Within DFT-PBEsol, monoclinic iron orthoniobate (P2/c, monoclinic) ((001) biaxial strain, ε = +1%) is found to have a maximum local spin moment of 3.965 μB, an E_strain of 1.750 meV per atom and an average in-plane stress (tensile positive) of 2.843 GPa.

Al2AsGa4N3P2 (R3, rhombohedral) (under biaxial strain of +2.4% in the (0001) plane, other dimensions fixed) was studied in rMS-RPBEl, where its average DOS within approximately ±0.4 eV of the Fermi level equals 0.074 states/eV per atom.

AgCu4Mg3Zn (Fmm2, orthorhombic) was studied in DFT-PBEsol, where its volume equals 14.6 Å3/atom.

Within MVS, AlMg6Sn (P4/mmm, tetragonal) is found to have an average DOS within approximately ±0.2 eV of the Fermi level of 0.344 states/eV per atom.

Cs2PbTe2 (Ibam, orthorhombic) ((001) biaxial strain, ε = +1.2%) was studied in hybrid DFT (HSE06) (remark: doubtful), where its effective mass of electrons equals 1.17 m₀.

Within SCAN, KLaO6Ti2 (Amm2, orthorhombic) (at the lattice parameters of KLaZr2O6) is found to have a directionally averaged hole effective mass (harmonic mean) of 1.447 m₀.

Within EAM (force field), Fe2CoPd9 (P4/mmm) (+6.75% shear strain between [001] and [100]) is found to have an E_strain of 17.27 meV per atom and a shear stress σs of 5.832 GPa.

BiKO6Zr2 (R3, rhombohedral) was studied in PET-MAD-S 1.6 (machine-learned potential), where its GH equals 65.08 GPa, its Hill Young's modulus EH equals 161.3 GPa, its C11 equals 209.6 GPa, its C12 equals 78.55 GPa, its C13 equals 50.12 GPa and its C33 equals 164.8 GPa.

Cu2In2O2SSe (P4mm, tetragonal) was studied in DFT (LDA), where its average DOS within approximately ±0.2 eV of the Fermi level equals 0.241 states/eV per atom.

Within DFT (r2SCAN), Na5CuN2 (I4/mmm) (+1% uniaxial strain along [001], other dimensions held) is found to have a mean NN distance of 2.170 angstrom, a distance from sodium to the closest atom in its first coordination shell of 2.269 angstrom and a maximum first-shell bond length around sodium of 2.381 angstrom.

Within PET-MAD-S 1.6 (machine-learned potential), Ge4SPoTe2 (Fmm2) (+2.4% biaxial strain in the (001) plane, other dimensions held) is found to have an E_strain of 8.359 meV per atom and an average in-plane stress (tensile positive) of 1.903 GPa.

C2SiTaTi3 (Cmcm, orthorhombic) was studied in r2SCAN+SOC, where its volume equals 12.8 Å3/atom.

When GaTi3 (P63/mmc) is measured, the volume is 16.54 Å³/atom (diffraction). GaTi3 (I4/mmm, tetragonal) was studied in DFT-PBEsol, where its volume equals 15.7 Å3/atom.

C2N2S2Se (Pnma) (+3.6% biaxial strain in the (001) plane) was studied in HISS, where its calculated minimum direct band gap equals 3.895 eV and its directionally averaged hole effective mass (harmonic mean) equals 2.312 m₀.

Within hybrid DFT (HSE06), ordered Cd0.25Hg0.75Te (I-42m, tetragonal) is found to have a heat of formation of -0.36 eV per atom.

SrPtGe3 (I4mm) was studied in PET-OMat-S (machine-learned potential), where its volume equals 21.1 Å3/atom.

Within DFT (r2SCAN), Cd3MnS2Se2 (R-3m, rhombohedral) is found to have a magnetic moment per atom of 0.62 μB/atom.

Within SevenNet-l3i5 (machine-learned potential), WNi7 (Fm-3m) is found to have a lowest q = 0 optical phonon frequency ν_opt (minus sign if imaginary) of 87.92 cm^-1.

Al4CoMn3 (P4/mmm, tetragonal) was studied in DFT (r2SCAN), where its heat of formation equals -0.38 eV per atom.

O4Te3U4 (I4/mmm, tetragonal) (+4.5% uniaxial strain parallel to [001]) was studied in DFT-PBEsol (remark: doubtful), where its average DOS within approximately ±0.4 eV of the Fermi level equals 1.770 states/eV per atom and its spin polarization near the Fermi level equals 93.44 %.

When Au3Cu (phase not stated) is measured, the formation enthalpy is -16.1 kJ/mol, or -0.0417 eV/atom (298 K). Within hybrid DFT (HSE06), Au3Cu (Pmmn, orthorhombic) (remark: doubtful: it includes the strain energy of another functional's geometry) is found to have a heat of formation of -0.03 eV per atom.

CaPdPO6 (P312) (-3.6% biaxial strain in the (0001) plane) was studied in DFT-PBEsol (remark: doubtful: the average over energy may be far from the value at the Fermi level itself, and can even change the other way), where its average DOS within approximately ±0.2 eV of the Fermi level equals 0.676 states/eV per atom.

HfFeNi6 (P4/mmm) (-1% uniaxial strain along [001]) was studied in PBEsol+DMFT, where its largest local d moment surviving at long times in the paramagnet equals 2.671 μB and its highest instantaneous on-site magnetic moment of the d electrons equals 2.849 μB.

AgAlCd2Se4 (Cm, monoclinic) was studied in DFT (r2SCAN), where its volume equals 26.8 Å3/atom.

Ag2CoCs2MgS4 (C222, orthorhombic) was studied in DFT-PBEsol, where its heat of formation equals -0.75 eV per atom.

Within DFT (r2SCAN), TiTlBr6 (R-3) is found to have a volume of 30.6 Å3/atom.

Within hybrid DFT (HSE06), Cs4NiPtSe4 (Cm) is found to have a calculated minimum direct band gap of 2.413 eV.

Within DFT-PBEsol, VSnS3Se (Ima2) (+2% biaxial strain in the (001) plane) is found to have an average DOS within approximately ±0.4 eV of the Fermi level of 0.518 states/eV per atom, a spin polarization near the Fermi level of 24.36 %, a maximum local spin moment of 0.737 μB, an E_strain of 3.322 meV per atom and an average in-plane stress (tensile positive) of 1.171 GPa.

Experiment gives Co2C (Pnnm) a volume of 9.38 Å³/atom (diffraction). Co2C (dicobalt carbide) (Pnnm, orthorhombic) was studied in DFT-PBEsol, where its volume equals 8.8 Å3/atom.

Within DFT (r2SCAN), Au4CoRu4 (I4/mmm, tetragonal) is found to have a magnetic moment per atom of 0.57 μB/atom.

Within PET-OMAD-S (machine-learned potential), Cu4InZr (F-43m, cubic) is found to have a longitudinal wave velocity of the polycrystalline aggregate of 4.418 km s⁻¹, a transverse elastic wave velocity in the polycrystal of 1.969 km s⁻¹ and a θD from the mean sound velocity of 272.6 K.

C12H12S4 (P21/c, monoclinic) (at 4 GPa) was studied in rVV10, where its effective mass of electrons equals 5.98 m₀.